Calculated properties

1. KNaAs<sub>2</sub>Te<sub>4</sub> (P1): r2SCAN+rVV10 calculated band gap 0.78 eV
2. RbBr<sub>3</sub> (R-3m): DD-r2SCANH with spin-orbit coupling calculated band gap 4.03 eV
3. Zn<sub>2</sub>NF (Pna2<sub>1</sub>): r2SCAN+rVV10 calculated band gap 1.32 eV; vs lab value: Zn2NF (phase not stated): band gap 2.8 eV
4. BaCaSn (Pnma): DFT-HSE06 calculated band gap 0.63 eV
5. BiF<sub>3</sub> (P6<sub>3</sub>/mmc): G0W0 with spin-orbit coupling calculated band gap 6.70 eV
6. LuTaO<sub>4</sub> (P2<sub>1</sub>): DFT-HSE06 calculated band gap 4.87 eV
7. CaAl<sub>2</sub>C<sub>2</sub> (P-3m1): DFT-HSE06 calculated band gap 1.59 eV
8. Li2CaCeF8 (I-4): r2SCAN+rVV10 calculated band gap 3.10 eV
9. ZrICl (R3m): HSE06+D3 calculated band gap 1.22 eV
10. RbSnBr<sub>3</sub> (Pmc2<sub>1</sub>): DFT-HSE06 calculated band gap 1.76 eV
11. CsInMo2O8 (P-3): DFT-HSE06 calculated band gap 5.60 eV
12. YB<sub>2</sub>C<sub>2</sub> (P4/mbm): DFT-r2SCAN calculated band gap 0.00 eV; vs lab value: band gap 0 eV (a metal, no gap)
13. rhombohedral BiAlO<sub>3</sub> (R3c): DD-r2SCANH with spin-orbit coupling calculated band gap 4.27 eV
14. CsCuMnTe<sub>2</sub> (I-4m2): r2SCAN+rVV10 calculated band gap 1.58 eV
15. CsZn4SnAs2 (P4/mmm): DFT-r2SCAN calculated band gap 0.00 eV
16. Hf<sub>2</sub>TaAuB<sub>4</sub> (P-6m2): DFT-r2SCAN calculated band gap 0.00 eV
17. LiSrSb (Pnma), start: r²SCAN: GW (G0W0@r2SCAN) calculated band gap 1.59 eV
18. BaLa<sub>2</sub>S<sub>4</sub> (I-42d): DFT-HSE06 calculated band gap 3.03 eV
19. Ba<sub>3</sub>ZrO<sub>5</sub> (Pmm2): DFT-HSE06 calculated band gap 4.20 eV
20. Cs2AgGaF6 (R-3m): DFT-HSE06 calculated band gap 4.96 eV
21. Ga<sub>2</sub>I<sub>3</sub> (R-3): r2SCAN+rVV10 calculated band gap 1.86 eV
22. Tc<sub>4</sub>Rh<sub>3</sub>B<sub>4</sub> (Fmmm): DFT-r2SCAN calculated band gap 0.00 eV
23. BeGeN2 (Pna21): r2SCAN+rVV10 calculated band gap 4.13 eV; vs lab value: BeGeN2 (Pmc21): band gap 4.9 eV (powder, diffuse reflectance)
24. LaCu<sub>2</sub>N<sub>2</sub> (I-4m2), nonmagnetic calculation: DFT-r2SCAN calculated band gap 0.00 eV
25. TlBH<sub>4</sub> (P4<sub>2</sub>/nmc), start: r²SCAN: GW (G0W0@r2SCAN) calculated band gap 5.97 eV
26. KOCN (Amm2): DFT-HSE06 calculated band gap 5.71 eV
27. RbCuSe (P6<sub>3</sub>/mmc): DFT-HSE06 calculated band gap 1.23 eV
28. TlBi<sub>2</sub> (P6/mmm): DFT-r2SCAN calculated band gap 0.00 eV; vs lab value: band gap 0 eV (a metal, no gap)
29. KBiTe (P4/nmm): DFT-HSE06 calculated band gap 0.00 eV
30. GaSbO4 (P2/c): an optimally tuned hybrid with spin-orbit coupling calculated band gap 4.17 eV
31. tetragonal BiOI (P4/nmm): DD-RSH-CAM with spin-orbit coupling calculated band gap 2.20 eV; vs lab value: band gap 1.8 eV
32. wurtzite-derived Mg<sub>2</sub>SbN<sub>3</sub> (Cmc2<sub>1</sub>): DFT-HSE06 calculated band gap 2.73 eV